Within GGA-PBEsol, Ac1 Np1 O4 (space group P21/c, No. 14) is found to have a mass density of 9.54 g/cm3.
Within r²SCAN, LiYCoH5 (space group P4/nmm) is found to have a mass density of 3.48 g/cm3 and a cohesive energy Ec of 3.19 eV atom⁻¹.
Within r²SCAN+rVV10, NaAgAl2S4 (space group Pc) is found to have a volume per atom of 21.9 Å^3/atom.
Within PBE0, Th(TeO3)2 (space group P21/c) is found to have a total magnetic moment per atom of 0.00 μB/atom.
Within r²SCAN+rVV10, Ca1 Cl6 Cs4 (space group R-3c, No. 167) is found to have a volume per atom of 36.0 Å^3/atom.
Within r²SCAN+rVV10, Cl7 Hf2 Sc1 (space group P312, No. 149) is found to have a volume per atom of 23.9 Å^3/atom.
Be2 Gd1 Si2 (space group I4/mmm, No. 139) was studied in r²SCAN, where its largest local moment equals 7.07 μB, its volume magnetization μ0M equals 0.00 T, its absolute DOS spin polarization at EF equals 0.0 % and its energy gain of the FM state over the most stable alternative spin configuration equals -32.1 meV per magnetic atom.
TlMoTe (space group P63/mmc) was studied in r²SCAN+rVV10, where its formation energy per atom equals -0.19 eV atom⁻¹.
Ga2 Pt2 Y1 (space group I4/mmm, No. 139) was studied in r²SCAN, where its volume per atom equals 18.0 Å^3/atom.
Within optB86b-vdW, Bi1 F1 Hg1 O1 S1 (space group P4/nmm, No. 129) is found to have a formation energy per atom of -1.15 eV atom⁻¹.
Within r²SCAN+U+rVV10, Ni(OH)3·H2O (space group C2, No. 5) (remark: the magnetic order is undecided) is found to have a total magnetic moment per atom of 0.10 μB/atom.
Within r²SCAN, Cl6 Cs3 In1 (space group Fm-3m, No. 225) is found to have a mass density of 3.18 g/cm3 and a cohesive energy Ec of 3.18 eV atom⁻¹.
lithium ytterbium oxide (LiYbO2) (space group C2/m, No. 12) was studied in r²SCAN, where its volume per atom equals 11.9 Å^3/atom.
half-Heusler HfRhAs (space group F-43m) was studied in GGA-PBE, where its theoretical E_gap equals 0.20 eV.
Within r²SCAN, Bi2 K1 La1 Li2 (space group P-3m1, No. 164) is found to have a volume per atom of 30.8 Å^3/atom.
Cr2 Ni1 Se4 (space group C2/m, No. 12) was studied in r²SCAN+rVV10, where its mass density equals 6.15 g/cm3, its ΔE vs. competing phases equals 0 meV/atom and its cohesive energy Ec equals 4.01 eV atom⁻¹.
Ir1 Li2 (space group P-3m1, No. 164) was studied in r²SCAN, where its mass density equals 7.88 g/cm3, its cohesive energy Ec equals 3.58 eV atom⁻¹ and its electronic density of states at the Fermi level N(EF) equals 0.54 per eV per atom.
lead hafnium oxide (PbHfO3) (space group Pnma, No. 62) was studied in HSE, where its theoretical E_gap equals 3.15 eV. Measurements on PbHfO3 (perovskite, Pbam) find a band gap of 3.4 eV (optical measurement).
Cu1 Li5 S3 (space group Imm2, No. 44) was studied in HSE, where its theoretical E_gap equals 3.46 eV.
spinel zinc aluminum selenide was studied in GGA-PBE, where its total magnetic moment per atom equals 0.00 μB/atom.
Mg3Sc2Si3O12 (space group Pnma) was studied in r²SCAN, where its formation energy per atom equals -3.26 eV atom⁻¹.
Ba1 Fe1 Ni3 O8 (space group C2/m, No. 12) was studied in r²SCAN+U, where its largest local moment equals 3.98 μB and its volume magnetization μ0M equals 0.00 T.
Within r²SCAN+rVV10, Ga2 Na1 S4 Tl1 (space group P4/mcc, No. 124) is found to have a weight loss as sulfur in the first decomposition step of 3.2 %.
Within r²SCAN+rVV10, Ca1 Hf1 K2 Se4 (space group P2/c, No. 13) is found to have a volume per atom of 27.4 Å^3/atom.
NiPt3O6 (space group Cmmm) was studied in r²SCAN, where its volume per atom equals 11.1 Å^3/atom.
Within r²SCAN+rVV10, Sn1 Ta4 Te4 (space group P4/mcc, No. 124) is found to have a mass density of 8.06 g/cm3, a ΔE vs. competing phases of 242 meV/atom, a cohesive energy Ec of 5.29 eV atom⁻¹ and an electronic density of states at the Fermi level N(EF) of 0.13 per eV per atom.
Within r²SCAN, SrCuIO6 (space group P2/m) is found to have a total magnetic moment per atom of 0.00 μB/atom.
Within GGA-PBE, LiAuSb (space group F-43m) is found to have a theoretical E_gap of 0.00 eV.
Within r²SCAN, TiFe4B8 (space group Imm2) is found to have a largest local moment of 2.93 μB, a volume magnetization μ0M of 1.16 T, an absolute DOS spin polarization at EF of 20 % and an energy gain of the FM state over the most stable alternative spin configuration of 8.6 meV per magnetic atom.
Within r²SCAN, PdPtSi (space group Pnma) (species: O2) is found to have a −ΔE_rxn for O2 uptake of 7.38 eV per molecule and a gravimetric O2 uptake in the first step of 1.6 %.
Ca1 Co1 Ge2 (space group P21/m, No. 11) was studied in r²SCAN, where its volume per atom equals 18.0 Å^3/atom.
K2HgPdF6 (space group Fm-3m) was studied in r²SCAN, where its total magnetic moment per atom equals 0.00 μB/atom.